Calculations on substitutional Ga on the Al site in CrMn₂Al (space group P4/mmm) (12.5% Ga) with DFT (r2SCAN) (remark: doubtful) yield a lattice parameter along the a axis of 3.106 Å, a c-axis lattice parameter of 5.953 Å, a mean distance between the dopant and its 14 nearest neighbours of 2.846 Å and a relative change in mean atomic volume of 0.025 %.
With hybrid DFT (HSE06), we obtain for MgZn5O6 (space group C2/m) a lattice parameter along the a axis of 13.13 Å, a unit-cell edge length b of 3.017 Å, a c-axis lattice parameter of 6.028 Å, a theoretical density of 6.389 g/cm3, an average nearest-neighbour interatomic distance of 2.123 Å and an interaxial angle β in the conventional cell of 103.3 °.
With DFT (r2SCAN), we obtain for In4As3Sb (space group Pmm2) a lattice parameter along the a axis of 4.387 Å, a unit-cell edge length b of 8.816 Å and a c-axis lattice parameter of 6.237 Å.
Calculations on FrSbO₃ (space group P1̄) with hybrid DFT (HSE06) yield a lattice parameter along the a axis of 5.384 Å and a c-axis lattice parameter of 28.80 Å.
Calculations on substitutional Ba on the Ca site in CaPd₂P₂ (space group P2/m) (1 in 6) with DFT (r2SCAN) yield a lattice parameter along the a axis of 4.148 Å, a unit-cell edge length b of 4.143 Å, a c-axis lattice parameter of 5.028 Å, a mean distance between the dopant and its 16 nearest neighbours of 3.268 Å and a relative change in mean atomic volume of 2.523 %.
With hybrid DFT (HSE06), we obtain for substitutional Cd on the Bi site in MnBiNbO₅ (space group P1) (1 in 4) (remark: doubtful: the cells may differ in a second way, such as a distortion that only some of them made, so their differences needn't come from the stated change) a lattice parameter along the a axis of 5.367 Å, a unit-cell edge length b of 7.356 Å, a c-axis lattice parameter of 7.238 Å and a relative change in mean atomic volume of 0.487 %.
Calculations on Cu₂Cr₃AsS₈ (space group R3̄m) with DFT-PBEsol yield a lattice parameter along the a axis of 6.829 Å and a c-axis lattice parameter of 17.28 Å.
Calculations on P substituting for Ge (site 4 of 6) in Ge3C4 (space group Cm) (1 in 18) with DFT (r2SCAN) yield a lattice parameter along the a axis of 14.58 Å, a unit-cell edge length b of 2.719 Å, a c-axis lattice parameter of 10.64 Å, an average distance from the impurity site to its closest neighbour of 2.015 Å and a relative change in mean atomic volume of 0.051 %.
With DFT (r2SCAN), we obtain for substitutional Bi on the Pb site (site 1 of 3) in Pb₃CdSn₂Se₆ (space group P1) (1 in 6) a lattice parameter along the a axis of 4.258 Å, a unit-cell edge length b of 7.477 Å, a c-axis lattice parameter of 11.34 Å, a mean distance between the dopant and its 6 nearest neighbours of 3.021 Å and a relative change in mean atomic volume of -0.418 %.
With DFT (r2SCAN), we obtain for SrNi3Si2 (space group P63/mmc) a lattice parameter along the a axis of 3.929 Å and a c-axis lattice parameter of 14.15 Å.
With rVV10, we obtain for V substituting for Te (site 1 of 3) in alpha-As2Te3 (space group C2/m) (8.33% V) a lattice parameter along the a axis of 13.14 Å, a unit-cell edge length b of 4.201 Å, a c-axis lattice parameter of 10.82 Å, a mean distance between the dopant and its 3 nearest neighbours of 2.672 Å and a relative change in mean atomic volume of -4.286 %.
With DFT (r2SCAN), we obtain for MgAg8Sn2 (space group C2/m) a lattice parameter along the a axis of 15.40 Å, a unit-cell edge length b of 4.144 Å, a c-axis lattice parameter of 6.647 Å, a theoretical density of 9.124 g/cm3, an average nearest-neighbour interatomic distance of 2.885 Å and an interaxial angle β in the conventional cell of 105.3 °.
With DFT (r2SCAN), we obtain for substitutional Mn on the Pd site in Pt₂PdNi₆ (space group P4₂/mnm) (1 in 4) a lattice parameter along the a axis of 7.702 Å, a c-axis lattice parameter of 3.707 Å, a mean distance between the dopant and its 12 nearest neighbours of 2.615 Å and a relative change in mean atomic volume of -0.337 %.
With DFT (r2SCAN), we obtain for Ti5ZnGa2 (space group C2/m) a lattice parameter along the a axis of 5.659 Å, a unit-cell edge length b of 5.659 Å and a c-axis lattice parameter of 8.382 Å.
With DFT (r2SCAN), we obtain for substitutional Sn on the Al site in CoAlF₆ (space group R3̄) (1 in 4) a lattice parameter along the a axis of 4.957 Å, a c-axis lattice parameter of 13.16 Å, a mean distance between the dopant and its 6 nearest neighbours of 1.960 Å and a relative change in mean atomic volume of 3.419 %.
Calculations on ScCuO2 (space group Cmcm) with DFT (r2SCAN) yield a lattice parameter along the a axis of 3.225 Å, a unit-cell edge length b of 5.586 Å, a c-axis lattice parameter of 11.39 Å, a theoretical density of 4.548 g/cm3, an average nearest-neighbour interatomic distance of 1.902 Å and an average distance d_avg from Cu to the 2 nearest atoms of 1.828 Å.
With DFT-PBEsol, we obtain for orthorhombic MgSiO₃ perovskite a lattice parameter along the a axis of 4.944 Å, a unit-cell edge length b of 6.917 Å and a c-axis lattice parameter of 4.789 Å. When MgSiO3 (Pnma) is measured, a = 4.944, b = 6.915, c = 4.79 Å (single crystal, 297 K, single-crystal X-ray diffraction, on the paper's own axes).
With DFT (r2SCAN), we obtain for substitutional C on the Ge site (site 2 of 3) in Sn₂Ge₃Si₇ (space group Pm) (1 in 6) a lattice parameter along the a axis of 5.578 Å, a unit-cell edge length b of 3.944 Å, a c-axis lattice parameter of 11.84 Å, a mean distance between the dopant and its 4 nearest neighbours of 2.034 Å and a relative change in mean atomic volume of -5.323 %.
Calculations on substitutional Te on the Sb site in MgTiNi₂Sb₂ (space group I4̄2d) (25% Te) with DFT (r2SCAN) yield a lattice parameter along the a axis of 5.963 Å, a c-axis lattice parameter of 11.95 Å, a mean distance between the dopant and its 10 nearest neighbours of 2.829 Å and a relative change in mean atomic volume of 0.538 %.
With DFT (r2SCAN), we obtain for MgCoNi₂N (space group P4/mmm) a lattice parameter along the a axis of 3.811 Å and a c-axis lattice parameter of 3.727 Å.
With DFT (r2SCAN), we obtain for Ge₅Si₁₁ (space group Cm) a lattice parameter along the a axis of 25.50 Å, a unit-cell edge length b of 3.896 Å and a c-axis lattice parameter of 6.748 Å.
Calculations on CaAg2GeS4 (space group I222) with hybrid DFT (HSE06) yield a lattice parameter along the a axis of 6.813 Å, a unit-cell edge length b of 7.139 Å, a c-axis lattice parameter of 7.358 Å, a theoretical density of 4.238 g/cm3, an average nearest-neighbour interatomic distance of 2.369 Å and a minimum distance between any two atoms of 2.220 Å.
Calculations on Tl₁₁HgNb₄S₁₆ (space group I4̄m2) with DFT-PBEsol yield a lattice parameter along the a axis of 10.75 Å and a c-axis lattice parameter of 14.85 Å.
With DFT (r2SCAN), we obtain for Y₃AlN (space group Pm3̄m) a lattice parameter along the a axis of 4.768 Å, a theoretical density of 4.712 g/cm3, an average nearest-neighbour interatomic distance of 2.582 Å and an average distance d_avg from Y to the 2 nearest atoms of 2.384 Å.
Calculations on SnGe₂Si₇ (space group Imm2) with DFT (r2SCAN) yield a lattice parameter along the a axis of 3.949 Å, a unit-cell edge length b of 3.956 Å and a c-axis lattice parameter of 28.03 Å.
With DFT-PBEsol, we obtain for K₂NaZnF₆ (space group I4/m) a lattice parameter along the a axis of 5.848 Å and a c-axis lattice parameter of 8.332 Å.
With r2SCAN+D3(BJ), we obtain for Hf₂TaS₅Te (space group P3m1) a lattice parameter along the a axis of 3.579 Å and a c-axis lattice parameter of 18.22 Å.
With DFT-PBEsol, we obtain for substitutional Re on the Pd site in PdTe₂ (space group P3̄m1) (1 in 9) a lattice parameter along the a axis of 4.018 Å, a c-axis lattice parameter of 5.136 Å, a mean distance between the dopant and its 6 nearest neighbours of 2.634 Å and a relative change in mean atomic volume of 0.566 %.
Calculations on NbSn₂ (space group I4/mcm) with DFT (r2SCAN) yield a lattice parameter along the a axis of 6.955 Å, a c-axis lattice parameter of 5.571 Å, a theoretical density of 8.142 g/cm3, an average nearest-neighbour interatomic distance of 2.903 Å and a minimum distance between any two atoms of 2.786 Å. Experiment gives NbSn2 (Fddd) a density of 8.08 g/cm³.
With DFT (r2SCAN), we obtain for GeSiCSn (space group Pm) a lattice parameter along the a axis of 6.065 Å, a unit-cell edge length b of 3.654 Å and a c-axis lattice parameter of 6.536 Å.
With DFT (r2SCAN), we obtain for substitutional Si on the As site in In₃AsS₃ (space group P1) (1 in 4) a lattice parameter along the a axis of 4.013 Å, a unit-cell edge length b of 7.215 Å, a c-axis lattice parameter of 7.209 Å, a mean distance between the dopant and its 4 nearest neighbours of 2.562 Å and a relative change in mean atomic volume of 0.229 %.
With DFT (r2SCAN), we obtain for NaAgC₂N₂ (space group R3̄m) a lattice parameter along the a axis of 3.620 Å and a c-axis lattice parameter of 27.31 Å.